{"formula": "Sr2PtAs2", "sg": "Cmc21", "case": "temperature: 600, bands: hse06, carriers: holes, doping: 19", "xc": "r2SCAN's bands fitted to HSE06's (with spin-orbit coupling)", "bandgap of the input band structure (HSE06 with SOC) [eV]": 1.07}
{"formula": "CaHfH4", "sg": "I41/amd", "xc": "r2SCAN meta-GGA", "bulk modulus K [GPa]": 92}
{"formula": "GeS", "sg": "P2₁/m", "xc": "r2SCAN+rVV10", "computed lowest direct bandgap [eV]": 0.55, "computed energy gap including spin-orbit interaction [eV]": 0.37, "expt.": "GeS (Pnma): smallest direct gap 1.59 eV (single crystal, 295 K, photoreflectance), band gap 1.8 eV (300 K)"}
{"formula": "AgCu₂PSe₄", "sg": "Pmn2₁", "case": "temperature: 600, bands: hse06, carriers: holes, doping: 19", "xc": "r2SCAN's bands fitted to HSE06's (with spin-orbit coupling)", "bandgap of the input band structure (HSE06 with SOC) [eV]": 1.32}
{"formula": "CuSi2N3", "sg": "Cmc21", "xc": "r2SCAN meta-GGA", "total magnetic moment per atom [Bohr magnetons per atom]": 0.00}
{"formula": "HfOS", "sg": "P2₁3", "case": "temperature: 300", "xc": "r2SCAN meta-GGA", "LTC in the direction of easiest heat flow at 300 K from the phonon Boltzmann equation at the r2SCAN level [W/m·K]": 9.11, "directionally averaged lattice thermal conductivity κl at 300 K for a monoisotopic composition (Peierls–Boltzmann equation, r2SCAN) [W/m·K]": 9.19, "proportion of heat-carrying phonon scattering due to four-phonon interactions in an r2SCAN BTE calculation at 300 K [%]": 2.5, "r2SCAN BTE mean free path Λ50 at 50% thermal conductivity accumulation at 300 K [nm]": 55.8, "κph,a (300 K, r2SCAN BTE) [W/m·K]": 9.11, "lattice thermal conductivity along the b axis at 300 K (BTE, r2SCAN) [W/m·K]": 9.11}
{"formula": "delafossite CuScO₂", "sg": "R3̄m", "xc": "r2SCANh", "total magnetic moment per atom [Bohr magnetons per atom]": 0.00}
{"formula": "Ca₂InS₃", "sg": "P3̄m1", "xc": "r2SCAN+rVV10", "bulk modulus K [GPa]": 60}
{"formula": "WB₆O₁₂", "sg": "R3̄", "case": "temperature: 300", "xc": "r2SCAN meta-GGA", "LTC in the direction of easiest heat flow at 300 K from the phonon Boltzmann equation at the r2SCAN level [W/m·K]": 3.02, "directionally averaged lattice thermal conductivity κl at 300 K for a monoisotopic composition (Peierls–Boltzmann equation, r2SCAN) [W/m·K]": 2.65, "proportion of heat-carrying phonon scattering due to four-phonon interactions in an r2SCAN BTE calculation at 300 K [%]": 19.1, "r2SCAN BTE mean free path Λ50 at 50% thermal conductivity accumulation at 300 K [nm]": 20.2, "κph,a (300 K, r2SCAN BTE) [W/m·K]": 2.40, "lattice thermal conductivity along the b axis at 300 K (BTE, r2SCAN) [W/m·K]": 2.40}
{"formula": "Cs₂Co₂PtTe₆", "sg": "P2₁/c", "xc": "r2SCAN meta-GGA", "high-frequency dielectric constant ε∞ (r2SCAN)": 12.96}
{"formula": "MgCuSn", "sg": "F-43m", "case": "(111) surface", "xc": "r2SCAN meta-GGA", "surface energy γ [J/m²]": 0.98}
{"formula": "LaScTe₃", "sg": "Pnma", "xc": "r2SCAN meta-GGA", "computed band-gap energy [eV]": 0.98}
{"formula": "Cs₁₁BaYZr₅As₁₂", "sg": "P1", "xc": "r2SCAN meta-GGA", "static εr": 13.3}
{"formula": "NdHf₃S₆", "sg": "Cmcm", "case": "(310) surface", "xc": "r2SCAN+rVV10", "E_vac − EF [eV]": 4.14}
{"formula": "Ba2Mg(BO3)2", "sg": "R-3m", "case": "(0001) surface", "xc": "r2SCAN meta-GGA", "IP [eV]": 3.59}
{"formula": "RbHgZnF₆", "sg": "F4̄3m", "xc": "r2SCAN meta-GGA", "bulk modulus K [GPa]": 77}
{"formula": "Sc₃TiN₄", "sg": "Cmmm", "xc": "r2SCAN meta-GGA", "computed band-gap energy [eV]": 0.00}
{"formula": "NaZrSe₂", "sg": "R3̄m", "case": "(101̄4) surface", "xc": "r2SCAN meta-GGA", "surface energy γ [J/m²]": 0.35}
{"formula": "LiGeTe₂", "sg": "P1̄", "xc": "r2SCAN meta-GGA", "volume per atom [Å³ per atom]": 29.3}
{"formula": "YCuO3", "sg": "Cmme", "xc": "r2SCAN+U", "ρ_calc [g cm⁻³]": 5.43, "energy relative to the most stable decomposition products [meV atom⁻¹]": 103}
{"formula": "CoO₂", "sg": "Pnma", "xc": "r2SCAN, at 300 K with vibrations", "r2SCAN volume at 300 K including vibrational effects [Å³ per atom]": 9.22, "expt.": "CoO2 (Cm): volume 10.12 Å³/atom (diffraction)"}
{"formula": "tetragonal BiOCl", "case": "temperature: 300", "xc": "r2SCAN+rVV10", "r2SCAN BTE lattice thermal conductivity along c at 300 K [W/m·K]": 1.40, "expt.": "thermal conductivity 1.2 W/(m K) (polycrystal, in the basal plane, 295 K)"}
{"formula": "AlSi₂Se₆", "sg": "I4̄2d", "xc": "r2SCAN+rVV10", "volume per atom [Å³ per atom]": 25.1}
{"formula": "Bi₂SbAs", "sg": "R3m", "case": "(101̄4) surface", "xc": "r2SCAN+rVV10", "surface energy γ [J/m²]": 0.46}
{"formula": "ZrPtGe", "sg": "F-43m", "case": "carriers: holes", "xc": "PBEsol, with the gap widened to HSE06's", "electronic part of the relative permittivity after widening the bandgap to that of HSE06": 16.1, "static dielectric constant with the band gap corrected to the HSE06 value": 19.8}
{"formula": "SiO₂", "sg": "Fdd2", "xc": "r2SCAN meta-GGA", "computed band-gap energy [eV]": 6.54, "expt.": "SiO2 (α-quartz, P3121): band gap 8.9 eV"}
{"formula": "TcF₄", "sg": "I4/mmm", "xc": "HSE06 hybrid DFT", "computed band-gap energy [eV]": 2.64}
{"formula": "In₃Te₂S", "sg": "Imm2", "case": "(010) surface", "xc": "r2SCAN meta-GGA", "surface energy γ [J/m²]": 0.21}
{"formula": "CrTiNbO₆", "sg": "P4̄2₁m", "xc": "r2SCAN meta-GGA", "ρ_calc [g cm⁻³]": 4.98, "energy relative to the most stable decomposition products [meV atom⁻¹]": 6, "E_coh per atom [eV atom⁻¹]": 6.43}
{"formula": "PtSiS", "sg": "P213", "case": "temperature: 300, mass of: S, mass: 79.0", "xc": "Boltzmann equation in PET-MAD, on a structure that the potential relaxed and DFT didn't, with S's mass set to 79", "orientationally averaged κph at T = 300 K from the BTE with a machine-learned force field and an artificial mass for one element [W/m·K]": 27.86, "phonon thermal conductivity κph in the best heat-conducting direction at 300 K with the mass of one atomic species altered (Boltzmann transport, machine learning interatomic potential) [W/m·K]": 27.86, "phonon thermal conductivity κph in the lowest-κ direction at 300 K, from the Boltzmann equation with an ML potential and a modified mass for one element [W/m·K]": 27.86, "ratio of κph along the most conductive direction to that along the least conductive at 300 K with one element assigned a different mass (Boltzmann transport, ML force field)": 1.00, "MLIP-BTE mean phonon thermal conductivity κph at 300 K with no isotopic disorder and the atomic mass of one element replaced [W/m·K]": 28.63, "MLIP-BTE average phonon linewidth normalized by frequency at 300 K with mass substitution on one element [%]": 0.27}
{"formula": "SrAg₄Au", "sg": "P6̄m2", "xc": "r2SCAN meta-GGA", "shear modulus of elasticity [GPa]": 27, "Young's modulus [GPa]": 73}
{"formula": "Cu₂ZnSiTe₄", "sg": "I4̄", "xc": "r2SCAN+rVV10", "computed lowest direct bandgap [eV]": 0.91, "expt.": "Cu2ZnSiTe4 (stannite, I-42m): band gap 1.47 eV (300 K, direct)"}